Calculated properties

crystal	symmetry	system	theory	remark	result	measured
CaF2-type cobalt disilicide	-	(001) in-plane biaxial strain of -0.5%	revPBE	-	density of states within about 0.2 eV of the Fermi level 0.352 states/eV per atom; mean Fermi velocity 7.361 10⁵ m/s; energy relative to the unstrained cell 0.411 meV/atom; mean in-plane stress, positive in tension -1.016 GPa	-
GeSiO4	P-421m	+2.4% biaxial strain in the (001) plane, other dimensions held	DFT-PBEsol	-	calculated band gap 2.49 eV	-
CaMg2Bi2	P-3m1	-	DFT-r2SCAN	without LO-TO splitting	highest zone-center phonon 240 cm⁻¹	-
monoclinic Ni4B3	-	(100) in-plane biaxial strain of -1%	DFT-PBE	-	density of states within about 0.4 eV of the Fermi level 0.449 states/eV per atom; energy relative to the unstrained cell 1.906 meV/atom; mean in-plane stress, positive in tension -3.540 GPa	-
alabandite (manganous sulfide)	-	-	DFT-PBE	not the ground state	volume 16.5 Å³ per atom	volume = 17.82 Å³/atom (diffraction)
sperrylite (platinum diarsenide)	-	-	DFT-r2SCAN	-	bulk modulus 154 GPa	bulk modulus = 224 GPa (cubic pyrite, powder, synchrotron X-ray diffraction in diamond anvil cell)
common salt	-	2 GPa	DFT (LDA)	-	calculated band gap 5.06 eV	NaCl (rock-salt, Fm-3m) at ambient pressure: band gap = 8.5 eV (approximate)
Pd3Ni3GeSi2	Pm, no. 6	+1.5% [100] uniaxial strain	DFT-PBEsol	-	density of states within about 0.2 eV of the Fermi level 0.246 states/eV per atom; energy relative to the unstrained cell 1.150 meV/atom; uniaxial stress, positive in tension 1.810 GPa	-
cesium hexafluorotitanate(IV)	P-3m1, no. 164	(0001) in-plane biaxial strain of +1.5%	DFT-PBEsol	-	lowest optical phonon at the zone centre (negative if imaginary) 48.94 cm⁻¹; mean electronic relative permittivity 2.459; long-wavelength refractive index (mean over directions) 1.568; birefringence (extraordinary less ordinary index) -0.034	-
BaAl4	I4/mmm, no. 139	(001) in-plane biaxial strain of +4.5%	DFT-PBE	-	density of states within about 0.2 eV of the Fermi level 0.344 states/eV per atom; energy relative to the unstrained cell 24.36 meV/atom; mean in-plane stress, positive in tension 3.242 GPa	-
PbCl2-type thorium(IV) oxide	-	-	DFT-PBEsol	-	energy relative to the fluorite structure 138.4 meV/atom	-
AlRhCo2	R-3m, no. 166	-	MACE-MPA-0 (machine-learned potential)	-	lowest optical phonon at the zone centre (negative if imaginary) 93.63 cm⁻¹	-